DFT results

ZrCl3 (P63/mcm) by PBE+D3(BJ) -> lattice parameter a 6.308 Å, length of lattice vector c 5.997 Å [observed: a = 6.384, c = 6.134 Å (β)]
AuTl2 (I4/mcm, No. 140) by PBEsol -> mean atomic volume 24.3 Å³ per atom [observed: volume = 24.60 Å³/atom (diffraction)]
aluminum arsenide, (110) slab, 4.1 Å thick layer by PBEsol+D3 -> E_vac − E_CBM 3.63 eV [observed: AlAs (F-43m): electron affinity = 3.5 eV (approximate value)]
Ga3Al2As5 (Cm) by LDA -> formation energy -0.37 eV atom⁻¹
rutile manganese dioxide, neutral V_Mn center, 24-site supercell by PBEsol -> mean density of states in a window of roughly ±0.4 eV centred on E_F 0.480 states/eV per atom, spin polarisation near the Fermi level -15.09 %, total magnetization of the cell 3.471 Bohr magnetons, largest local magnetic moment (spin contribution) 2.249 Bohr magnetons
Bi2O2Se (I4/mmm), neutral Se vacancy, 25-atom cell by LDA -> theoretical widest band gap in the vicinity of the Fermi level 0.443 eV, theoretical energy separation between the highest filled and lowest empty states 0.000 eV
MgSn3Zn2O6 (Pm), neutral Sn vacancy (site 3 of 3), 24-atom cell by r²SCAN0 -> theoretical widest band gap in the vicinity of the Fermi level 2.357 eV, theoretical energy separation between the highest filled and lowest empty states 2.357 eV
barium cerate (Pnma, No. 62) by PET-OMat-S (machine-learned potential) -> mean atomic volume 17.5 Å³ per atom [observed: volume = 17.01 Å³/atom (diffraction)]
GeSiO4 (C2221), (110) surface, 5.0 Å film by SevenNet-0+D3(BJ) (machine-learned potential) -> surface energy per unit area 0.72 J/m^2
chalcopyrite BeSiAs2, S_As center, 1 out of 16 by HSE06 (remark: doubtful) -> total magnetization of the cell 0.000 Bohr magnetons, largest local magnetic moment (spin contribution) 0.000 Bohr magnetons
D019 yttrium trialuminide (P6_3/mmc, No. 194), (0001) slab, 6.8 Å thick layer by PBEsol -> E_vac − E_F 3.70 eV
Ga3AsSb2 (Cm), Zn substituting for Ga (next to 2 As and 2 Sb), 1 in 15 by SevenNet-l3i5 (machine-learned potential) -> substitution energy -0.07 eV
vacancy-ordered double perovskite cesium tellurium chloride (Fm-3m, No. 225), (111) slab, 6.2 Å thick layer by PBEsol (remark: doubtful: it includes the strain energy of another functional's geometry) -> surface energy per unit area 0.06 J/m^2
scandium(III) telluride (R-3m, No. 166), isolated sheet, 1 layer thick by PBE+D2 -> E_vac − E_VBM 5.15 eV
WCrSi4 (Cmmm, No. 65), (100) slab, 4.5 Å thick layer by PET-OMat-S (machine-learned potential) -> surface energy per unit area 1.89 J/m^2
molybdenum ditelluride (P2_1/m, No. 11), isolated sheet, thickness of 2 layers by PBE+D3(BJ) (remark: doubtful) -> mean density of states in a window of roughly ±0.2 eV centred on E_F 0.294 states/eV per atom